| crystal | symmetry | case | functional | remark | result | measured |
|---|---|---|---|---|---|---|
| α-MoSi2 | I4/mmm | -1.2% uniaxial strain along [001] | PBE | - | lowest optical phonon at the zone centre (negative if imaginary) 267.7 cm⁻¹ | - |
| SiSn | Fm-3m | - | WC | - | volume 21.8 Å³/atom | - |
| ordered PbTi<sub>0.5</sub>Zr<sub>0.5</sub>O<sub>3</sub> | Amm2, orthorhombic | - | optB86b-vdW | doubtful | electron effective mass 1.00 m_e | - |
| PtNiGe2 | P21/m | +0.75% biaxial strain in the (001) plane | MACE-MPA-0 (machine-learned potential) | - | volume 15.5 Å³/atom | - |
| ordered AgGa<sub>0.5</sub>Al<sub>0.5</sub>O<sub>2</sub> | C2/m, monoclinic | - | PBEsol | - | lowest optical phonon at the zone centre (negative if imaginary) -54.46 cm⁻¹ | - |
| ZrHf<sub>2</sub>O<sub>6</sub> | P-3m1, trigonal | at 5 GPa | PET-OMAD-S (machine-learned potential) | - | volume 10.5 Å³/atom | - |
| In | Im-3m | - | PET-OMat-S (machine-learned potential) | - | volume 27.7 Å³/atom | In (I4/mmm): volume = 26.02 Å³/atom (diffraction) |
| Ba2MnNiO6 | P4/mmm | - | SCAN | - | density of states within about 0.2 eV of the Fermi level 0.699 states/eV per atom; spin polarisation near the Fermi level -67.79 %; largest spin moment on one atom 2.604 μB | - |
| Cr2AsBr | P3m1 | at 4 GPa | rVV10 | - | lattice constant a 3.623 Å; lattice constant c 6.825 Å; density 5.539 g/cm³; mean distance to the nearest neighbour 2.461 Å; mean distance from the Cr site to its 7 nearest neighbours 2.478 Å | - |
| SnSSe | - | sheet, on the lattice of MoSSe | PBEsol+SOC | doubtful | work function 4.99 eV | - |
| GePb<sub>3</sub>C<sub>3</sub>Sn | R3m, rhombohedral | - | PBEsol | - | density 8.560 g/cm³; mean distance to the nearest neighbour 2.297 Å; lattice constant a 3.583 Å; lattice constant c 44.44 Å; mean distance from the Pb site to its first shell of neighbours 2.268 Å | - |
| rock-salt SrS | Fm-3m | +3.6% biaxial strain in the (110) plane, other dimensions held | PBE+D3 | - | calculated smallest direct gap 3.060 eV | unstrained SrS (NaCl type, Fm-3m): smallest direct gap = 4.83 eV (single crystal, 2 K, direct gap at X point) |